Computed values

- FeTiRuO6 (space group Cmmm, No. 65): r²SCAN+U E_f -2.01 eV atom⁻¹
- La3ThPSe5 (space group Pmn21, No. 31): r²SCAN+rVV10 E_f -2.18 eV atom⁻¹
- MnGeO4 (space group I41md, No. 109): r²SCAN+U+rVV10 E_f -1.89 eV atom⁻¹
- MgCu4Sn-type YMgNi4: DFT-r2SCAN E_f -0.34 eV atom⁻¹
- LiMg2In (space group Fm-3m): DFT-r2SCAN E_f -0.21 eV atom⁻¹
- UMn4P2 (space group P42/mnm, No. 136): DFT-r2SCAN E_f -0.65 eV atom⁻¹
- CsNaFe2O4 (space group R-3): r²SCAN+U E_f -1.69 eV atom⁻¹
- Ba3Hf2SnO9 (space group P63/mmc, No. 194): DFT-r2SCAN E_f -3.21 eV atom⁻¹
- β-Ag2Te (space group P21/c): DFT-r2SCAN E_f -0.09 eV atom⁻¹; vs experimental value: formation enthalpy -37.3 kJ/mol
- BeBrF (space group C2/c, No. 15): r²SCAN+rVV10 E_f -2.31 eV atom⁻¹
- Ba2Mg14Pd3 (space group R-3m): DFT-r2SCAN E_f -0.29 eV atom⁻¹
- LaCuAs (space group P63/mmc, No. 194): DFT-r2SCAN E_f -1.06 eV atom⁻¹
- ThFeCo2Ni2 (space group Cmmm, No. 65): DFT-r2SCAN E_f -0.19 eV atom⁻¹
- CsKBa2F6 (space group P21/m, No. 11): DFT-r2SCAN E_f -3.60 eV atom⁻¹
- NiBe2Al (space group Fm-3m): DFT-PBE E_f -0.22 eV atom⁻¹
- Zr4P3 (space group R-3m): r²SCAN+rVV10 E_f -1.26 eV atom⁻¹
- Pt3Si (space group Pnma, No. 62): DFT-PBE E_f -0.51 eV atom⁻¹; vs experimental value: Pt3Si (phase not stated): formation enthalpy -211 kJ/mol (298 K)
- Nb3Ni5Sb5 (space group C2): DFT-PBE E_f -0.31 eV atom⁻¹
- Sr2CaUO6 (space group P21/c, No. 14): DFT-r2SCAN E_f -3.39 eV atom⁻¹
- Zr5MnIn3 (space group P63/mcm, No. 193): DFT-r2SCAN E_f -0.28 eV atom⁻¹
- Cs2V2HBr5 (space group Amm2, No. 38): r²SCAN+U E_f -1.38 eV atom⁻¹
- GdRh2Si (space group R-3m, No. 166): DFT-r2SCAN E_f -1.03 eV atom⁻¹
- Sr2Cd3I10 (space group C2/m, No. 12): HSE06+D3 E_f -1.15 eV atom⁻¹
- ScCrO3 (space group R-3, No. 148): r²SCAN+U E_f -3.12 eV atom⁻¹